compound & space group & method & remark & result & lab value \\
\hline
LaYIrO5 & C2/m & HSE & the magnetic order is undecided & maximum magnetic moment on an individual atom 1.03 μ_B; saturation magnetization 0.00 T & - \\
NbV$_5$Au$_2$ & P$\bar{4}$m2, No. 115 & r²SCAN & - & maximum magnetic moment on an individual atom 1.45 μ_B; saturation magnetization 0.00 T; magnitude of the spin polarization at the Fermi level 0.00 %; lowest energy among non-FM spin configurations, referenced to FM -80 meV per magnetic atom & - \\
Y$_4$CoSi$_2$ & Pm, No. 6 & r²SCAN & - & maximum magnetic moment on an individual atom 1.33 μ_B; saturation magnetization 0.00 T; magnitude of the spin polarization at the Fermi level 0.00 %; lowest energy among non-FM spin configurations, referenced to FM -69 meV per magnetic atom & - \\
KLi$_2$BaNb$_2$As$_4$ & P$\bar{4}$m2, No. 115 & r²SCAN & the magnetic order is undecided & maximum magnetic moment on an individual atom 0.72 μ_B; saturation magnetization 0.11 T; magnitude of the spin polarization at the Fermi level 18 %; lowest energy among non-FM spin configurations, referenced to FM 2 meV per magnetic atom & - \\
Mn$_4$Ir$_3$Ge & Pmmm, No. 47 & r²SCAN & the magnetic order is undecided & maximum magnetic moment on an individual atom 3.73 μ_B; saturation magnetization 0.09 T; magnitude of the spin polarization at the Fermi level 30 %; lowest energy among non-FM spin configurations, referenced to FM -220 meV per magnetic atom & - \\
rhombohedral FeF3 & R-3c & r²SCAN+U & - & maximum magnetic moment on an individual atom 4.08 μ_B; saturation magnetization 0.00 T; lowest energy among non-FM spin configurations, referenced to FM -134.6 meV per magnetic atom & ordered moment = 4.45 μB (rhombohedral, for Fe, neutron diffraction), saturation magnetisation = 0.004 T (300 K, weak ferromagnetic moment) \\
Fe$_9$(OH)$_{27}$·5H$_2$O & P1, No. 1 & r²SCAN+U+rVV10 & the magnetic order is undecided & maximum magnetic moment on an individual atom 4.03 μ_B; saturation magnetization 0.09 T; lowest energy among non-FM spin configurations, referenced to FM -9 meV per magnetic atom & - \\
MnSe$_2$ (manganese diselenide) & Pnnm, No. 58 & r²SCAN+rVV10 & - & maximum magnetic moment on an individual atom 4.27 μ_B; saturation magnetization 0.00 T; lowest energy among non-FM spin configurations, referenced to FM -46 meV per magnetic atom & MnSe2 (P-3m1): saturation moment per atom = 1.3 μB (monolayer, film, approximate, MBE-grown on GaSe-seeded GaAs); MnSe2 (pyrite, Pa-3): ordered moment = 5 μB (for Mn) \\
Ga$_2$MoO$_5$ & P$\bar{1}$, No. 2 & r²SCAN & - & maximum magnetic moment on an individual atom 1.06 μ_B; saturation magnetization 0.00 T; lowest energy among non-FM spin configurations, referenced to FM -114 meV per magnetic atom & - \\
Cu$_2$Ru$_2$O$_5$ & P4/mmm, No. 123 & r²SCAN & - & maximum magnetic moment on an individual atom 1.00 μ_B; saturation magnetization 0.00 T; magnitude of the spin polarization at the Fermi level 0.00 %; lowest energy among non-FM spin configurations, referenced to FM -61 meV per magnetic atom & - \\
InOsO$_4$ & P2/c, No. 13 & r²SCAN & - & maximum magnetic moment on an individual atom 1.21 μ_B; saturation magnetization 0.00 T; lowest energy among non-FM spin configurations, referenced to FM -102 meV per magnetic atom & - \\
hexagonal CMnTa₂ & P6₃/mmc & r²SCAN & the magnetic order is undecided & maximum magnetic moment on an individual atom 3.89 μ_B; saturation magnetization 0.72 T; magnitude of the spin polarization at the Fermi level 34 %; lowest energy among non-FM spin configurations, referenced to FM 4 meV per magnetic atom & - \\
Sr4S3 & P4/mmm & r²SCAN & the magnetic order is undecided & maximum magnetic moment on an individual atom 0.04 μ_B; saturation magnetization 0.01 T; magnitude of the spin polarization at the Fermi level 13 % & - \\
Bi$_2$ZnFeTe$_5$ & P$\bar{1}$, No. 2 & r²SCAN+rVV10 & - & maximum magnetic moment on an individual atom 3.09 μ_B; saturation magnetization 0.00 T & - \\
Cu$_2$Ni$_2$O$_5$ & P$\bar{3}$m1, No. 164 & r²SCAN+U & - & maximum magnetic moment on an individual atom 1.63 μ_B; saturation magnetization 0.00 T; lowest energy among non-FM spin configurations, referenced to FM -121 meV per magnetic atom & - \\
Ag2PtMoTe6 & P3m1 & r²SCAN+rVV10 & - & maximum magnetic moment on an individual atom 0.95 μ_B; saturation magnetization 0.00 T; magnitude of the spin polarization at the Fermi level 0.00 %; lowest energy among non-FM spin configurations, referenced to FM -15 meV per magnetic atom & - \\
lambda-manganese dioxide & - & r²SCAN+U & - & maximum magnetic moment on an individual atom 2.70 μ_B; lowest energy among non-FM spin configurations, referenced to FM 5 meV per magnetic atom & MnO2 (P42/mnm): ordered moment = 2.34 μB (for Mn) \\
HgReCl$_6$ & P$\bar{3}$1c, No. 163 & r²SCAN+rVV10 & - & maximum magnetic moment on an individual atom 1.75 μ_B; saturation magnetization 0.00 T; lowest energy among non-FM spin configurations, referenced to FM -43 meV per magnetic atom & - \\
In$_2$V$_2$Te$_5$ & Cmcm, No. 63 & r²SCAN+rVV10 & - & maximum magnetic moment on an individual atom 2.33 μ_B; saturation magnetization 0.00 T; magnitude of the spin polarization at the Fermi level 0.00 %; lowest energy among non-FM spin configurations, referenced to FM -45 meV per magnetic atom & - \\
Ba5CuC2O2 & Cmcm & r²SCAN & the magnetic order is undecided & maximum magnetic moment on an individual atom 0.06 μ_B; saturation magnetization 0.04 T; magnitude of the spin polarization at the Fermi level 2 % & - \\
Co2RhGa2 & I4/mmm & r²SCAN+rVV10 & the magnetic order is undecided & maximum magnetic moment on an individual atom 1.69 μ_B; saturation magnetization 0.57 T; magnitude of the spin polarization at the Fermi level 49 %; lowest energy among non-FM spin configurations, referenced to FM 2 meV per magnetic atom & - \\
ZrTi2Si & I41/amd & r²SCAN & - & maximum magnetic moment on an individual atom 0.62 μ_B; saturation magnetization 0.00 T; magnitude of the spin polarization at the Fermi level 0.00 %; lowest energy among non-FM spin configurations, referenced to FM -17 meV per magnetic atom & - \\
CrVF$_7$ & Imma, No. 74 & r²SCAN+U+rVV10 & - & maximum magnetic moment on an individual atom 2.40 μ_B; saturation magnetization 0.20 T; lowest energy among non-FM spin configurations, referenced to FM -9 meV per magnetic atom & - \\
Sr$_7$Al$_2$Cr$_2$Ti$_4$Si$_2$O$_{17}$ & I4/mmm, No. 139 & r²SCAN & the magnetic order is undecided & maximum magnetic moment on an individual atom 2.95 μ_B; saturation magnetization 0.16 T; magnitude of the spin polarization at the Fermi level 92 %; lowest energy among non-FM spin configurations, referenced to FM 0.0 meV per magnetic atom & - \\
Fe$_3$Ga$_5$O$_{12}$ & Pm, No. 6 & r²SCAN & - & maximum magnetic moment on an individual atom 3.88 μ_B; saturation magnetization 0.00 T; lowest energy among non-FM spin configurations, referenced to FM -50 meV per magnetic atom & - \\
TaMoCrC & P4/nmm, No. 129 & r²SCAN & - & maximum magnetic moment on an individual atom 2.94 μ_B & - \\
Mo$_2$CoNiPt$_3$ & Cm, No. 8 & r²SCAN & - & maximum magnetic moment on an individual atom 2.10 μ_B; magnitude of the spin polarization at the Fermi level 13 % & - \\
CaNiMoO4(O2) & P212121 & r²SCAN+U & - & maximum magnetic moment on an individual atom 1.66 μ_B; saturation magnetization 0.00 T; lowest energy among non-FM spin configurations, referenced to FM -2 meV per magnetic atom & - \\
Mn$_2$VSbTe$_2$ & Cmcm, No. 63 & r²SCAN+rVV10 & - & maximum magnetic moment on an individual atom 4.17 μ_B; saturation magnetization 0.00 T; magnitude of the spin polarization at the Fermi level 0.00 %; lowest energy among non-FM spin configurations, referenced to FM -80 meV per magnetic atom & - \\
BaHfTe$_2$ & Cmcm, No. 63 & r²SCAN & the magnetic order is undecided & maximum magnetic moment on an individual atom 0.12 μ_B; saturation magnetization 0.00 T; magnitude of the spin polarization at the Fermi level 4 % & - \\
Cu$_3$VO$_6$ & Cmc2$_1$, No. 36 & r²SCAN+U & - & maximum magnetic moment on an individual atom 0.70 μ_B; saturation magnetization 0.00 T; lowest energy among non-FM spin configurations, referenced to FM -1 meV per magnetic atom & - \\
Sr$_4$Mn$_2$NCl$_9$ & I$\bar{4}$2m, No. 121 & r²SCAN+U+rVV10 & - & maximum magnetic moment on an individual atom 3.75 μ_B; saturation magnetization 0.00 T; lowest energy among non-FM spin configurations, referenced to FM -266 meV per magnetic atom & - \\